Calculated properties

In the lab, FeB4 (Pnnm) shows a volume of 7.28 Å³/atom (diffraction). oP10-iron tetraboride was studied in r2SCAN meta-GGA, where its mean atomic volume equals 7.1 Å3/atom.
In experiments on B2O3 (P3121), the volume is 9.05 Å³/atom (diffraction). Within r2SCAN meta-GGA, boron oxide (P$\bar{6}$) is found to have a mean atomic volume of 14.2 Å3/atom.
NiRh$_{3}$O$_{8}$ (Immm) was studied in r2SCAN meta-GGA, where its mean atomic volume equals 10.1 Å3/atom.
Within r2SCAN+rVV10, Ir2N (P-3m1) is found to have a mean atomic volume of 12.2 Å3/atom.
B$_{5}$O$_{6}$Cl$_{3}$ (R$\bar{3}$c) was studied in HSE06 hybrid DFT, where its mean atomic volume equals 17.7 Å3/atom.
Cu$_{5}$Sn$_{4}$ (P1) was studied in r2SCAN meta-GGA, where its mean atomic volume equals 17.6 Å3/atom.
Within r2SCAN+rVV10, CoTa$_{2}$Te$_{6}$ (C2/m) is found to have a mean atomic volume of 27.2 Å3/atom.
Ti$_{2}$CuHg (P4/nmm) was studied in r2SCAN meta-GGA, where its mean atomic volume equals 16.5 Å3/atom.
When V2O5 (Pmmn) is measured, the volume is 12.91 Å³/atom (diffraction). beta-vanadium pentoxide was studied in r2SCAN+D4, where its mean atomic volume equals 11.3 Å3/atom.
Within r2SCAN+U+rVV10, WMoO6 (P21/c) is found to have a mean atomic volume of 12.3 Å3/atom.
Within r2SCAN meta-GGA, Sc$_{7}$Pd$_{39}$BeAlSn$_{8}$ (Imm2) is found to have a mean atomic volume of 17.0 Å3/atom.
MoAlGe (F222) was studied in r2SCAN meta-GGA, where its mean atomic volume equals 15.0 Å3/atom.